Within DFT-PBEsol, monoclinic Cu8Co4Fe (space group C2/m, No. 12) (at 8 GPa) (remark: doubtful: the average over energy may be far from the value at the Fermi level itself, and can even change the other way) is found to have a near-Fermi-level density of states (DOS, window half-width ≈ 0.4 eV) of 0.842 states/eV per atom.
Within DFT-PBEsol, orthorhombic Mo6Ni5Nb (space group Immm, No. 71) is found to have a near-Fermi-level density of states (DOS, window half-width ≈ 0.4 eV) of 1.196 states/eV per atom.
Within DFT-r2SCAN, trigonal In2BN2Sb (space group P3m1, No. 156) is found to have a near-Fermi-level density of states (DOS, window half-width ≈ 0.4 eV) of 0.118 states/eV per atom.
orthorhombic Sc4AsTeSeS (space group Imma, No. 74) (Imma order with 50% unlike pairs) was studied in BEEF-vdW, where its near-Fermi-level density of states (DOS, window half-width ≈ 0.4 eV) equals 0.511 states/eV per atom and its energy per atom referenced to the P2/m atomic arrangement equals 1.029 meV atom⁻¹.
monoclinic WNiS4 (space group P2/c, No. 13) was studied in DFT-PBEsol, where its near-Fermi-level density of states (DOS, window half-width ≈ 0.4 eV) equals 0.596 states/eV per atom.
cubic VHf (space group Pm-3m, No. 221) (spins parallel) was studied in DFT (LDA), where its near-Fermi-level density of states (DOS, window half-width ≈ 0.4 eV) equals 2.003 states/eV per atom, its DOS spin polarization near EF equals -3.04 % and its maximum site-projected spin moment equals 0.653 μB.
Within rev-vdW-DF2, trigonal VWSSe2Te (space group P3m1, No. 156) (on the lattice of WMoSSe2Te) is found to have a near-Fermi-level density of states (DOS, window half-width ≈ 0.4 eV) of 0.391 states/eV per atom, a DOS spin polarization near EF of -18.42 % and a maximum site-projected spin moment of 0.861 μB.
Within SCAN, trigonal HfTa2Ge3C6 (space group P3m1, No. 156) is found to have a near-Fermi-level density of states (DOS, window half-width ≈ 0.4 eV) of 0.283 states/eV per atom.
Within vdW-DF2, cubic Ag7Rh (space group Fm-3m, No. 225) is found to have a near-Fermi-level density of states (DOS, window half-width ≈ 0.4 eV) of 0.411 states/eV per atom.
monoclinic In4Au3ZnMg2Sr2 (space group Cm, No. 8) was studied in DFT (LDA), where its near-Fermi-level density of states (DOS, window half-width ≈ 0.4 eV) equals 0.387 states/eV per atom.
tetragonal Au2USi2 (space group I4/mmm, No. 139) was studied in DFT-PBEsol, where its near-Fermi-level density of states (DOS, window half-width ≈ 0.4 eV) equals 1.444 states/eV per atom and its maximum site-projected spin moment equals 2.272 μB. When it is measured, the ordered moment is 0.9 μB (tetragonal ThCr2Si2 type, single crystal, for U, 2 K, single-crystal neutron diffraction with bulk magnetization).
Within DFT-PBEsol, Pt3Ge (space group I4/mcm) (at 9 GPa) (remark: doubtful: the average over energy may be far from the value at the Fermi level itself, and can even change the other way) is found to have a near-Fermi-level density of states (DOS, window half-width ≈ 0.4 eV) of 0.345 states/eV per atom.
trigonal Co2FeHf3 (space group P-3m1, No. 164) was studied in DFT-PBEsol, where its near-Fermi-level density of states (DOS, window half-width ≈ 0.4 eV) equals 0.784 states/eV per atom, its DOS spin polarization near EF equals 9.01 % and its maximum site-projected spin moment equals 0.835 μB.
Within HSE06+D3(BJ), trigonal Sn3TaS8 (space group P-3m1, No. 164) (-1.5% biaxial strain in the (0001) plane) is found to have a near-Fermi-level density of states (DOS, window half-width ≈ 0.4 eV) of 0.119 states/eV per atom.
Ni2P (space group I4/mcm) was studied in PBEsol+SOC, where its near-Fermi-level density of states (DOS, window half-width ≈ 0.4 eV) equals 0.596 states/eV per atom.
Within vdW-DF-cx, pyrite IrO2 (at 5 GPa) is found to have a near-Fermi-level density of states (DOS, window half-width ≈ 0.4 eV) of 0.611 states/eV per atom.